formula; symmetry; system; experimental value; method; result
silicon(IV) sulfide; Pa-3, #205; -; SiS2 (I-42d): volume 21.34 Å³/atom (diffraction); LDA; volume per atom 15.1 Å³/atom
Cu5Co7; P3m1, #156; -; -; MGGAC; "mean density of states in a window of roughly ±0.4 eV centred on EF 0.615 states/eV per atom; spin polarization P close to the Fermi level -55.16 %; maximum site-projected spin moment 1.997 μ_B"
ordered Sn0.6Si0.4; R-3m, #166; -; -; vdW-DF-C09; theoretical energy band gap 0.00 eV
L10 NiFe; P4/mmm, #123; applied [001]–[110] shear of +4.5%; unstrained Fe0.5Ni0.5 (alloy, Fm-3m): ordered moment 2.6 μB (for Fe, neutron diffraction and magnetometry); r2SCAN+SOC; "mean density of states in a window of roughly ±0.2 eV centred on EF 0.566 states/eV per atom; maximum site-projected spin moment 2.854 μ_B; magnitude of the largest atomic orbital magnetic moment 0.041 μ_B"